DFT-PBEsol gives CsSrBr3 (Pnma) (-2.25% uniaxial strain along [010]) (remark: doubtful) a hole mass (harmonic mean over directions) of 1.168 m_e.
DFT (LDA) predicts that hexagonal boron phosphide (P-6m2, #187) ((0001)-plane biaxial strain: -2%) (remark: doubtful: the k-points may have missed a band edge, or a crossing of bands) has a hole mass (harmonic mean over directions) of 0.165 m_e.
TPSS gives orthorhombic CoPt3Si8 (Cmmm, #65) ([001] axis strained uniaxially by +3%) a theoretical band gap of 0.00 eV.
DFT-PBE gives monoclinic ordered Ge0.2Si0.8C (Cm, #8) a volume of 10.8 Å³ per atom.
DFT-PBE predicts that cubic PdHf2 (Fm-3m, #225) (remark: without LO-TO splitting) has a highest zone-center phonon of 145 cm⁻¹.
DFT-PBEsol gives D019 Ti3Ga (P63/mmc) (+1.5% biaxial strain in the (0001) plane) an energy relative to the unstrained cell of 5.365 meV/atom and a mean in-plane stress, positive in tension of 3.427 GPa.
PET-OMat-S (machine-learned potential) predicts that tetragonal Fe2Pt3Mn3 (P-4m2, #115) (remark: not the ground state) has a shear modulus (Hill average) of 70.30 GPa, a Young's modulus (Hill average) of 169.7 GPa, an elastic constant C11 of 165.2 GPa, an elastic constant C12 of 115.2 GPa, an elastic constant C13 of 44.80 GPa and an elastic constant C33 of 148.6 GPa.
PET-OMat-S (machine-learned potential) predicts that IrCo (R-3m) (+0.8% uniaxial strain along [11-20]) (remark: not the ground state) has a volume of 13.0 Å³ per atom.
DFT-PBE gives rock-salt MgS (Fm-3m) (remark: without LO-TO splitting) a highest zone-center phonon of 226 cm⁻¹. Experimentally, it has a highest zone-centre phonon of 240 cm⁻¹ (infrared spectroscopy).
PET-MAD-S 1.6 (machine-learned potential) gives monoclinic Sc4BN5 (C2/m, #12) a lowest optical phonon at the zone centre (negative if imaginary) of -611.1 cm⁻¹.
DFT (LDA) gives α-CsCl (Pm-3m) (at 1 GPa) a volume of 30.0 Å³ per atom. In experiments on CsCl (Pm-3m) at ambient pressure, the volume is 35.04 Å³/atom (diffraction).
DFT-PBEsol gives cubic potassium tantalate an elastic Debye temperature of 606.3 K. As measured, it has a Debye temperature of 594 K (cubic perovskite, from elastic constants, low-temperature limit).
DFT-r2SCAN gives monoclinic LaLuSi2O7 (C2, #5) (shear strain of +2.25% between the [100] and [010] directions) a mean distance to the nearest neighbour of 1.745 Å, a shortest distance from O to its first shell of neighbours of 1.618 Å and a longest distance from O to its first shell of neighbours of 1.665 Å.
DFT-r2SCAN predicts that cubic MgLu (Pm-3m, #221) (remark: without LO-TO splitting) has a highest zone-center phonon of 235 cm⁻¹.
MACE-MPA-0 (machine-learned potential) predicts that hexagonal TiMnFe4 (P-6m2, #187) has a lowest optical phonon at the zone centre (negative if imaginary) of 109.1 cm⁻¹.
MACE-MPA-0 (machine-learned potential) gives La3Sn (Pm-3m) a shear modulus (Hill average) of 23.44 GPa, a Young's modulus (Hill average) of 58.54 GPa, an elastic constant C11 of 57.34 GPa, an elastic constant C12 of 29.52 GPa, an elastic constant C44 of 33.26 GPa and a Poisson's ratio (Hill average) of 0.248.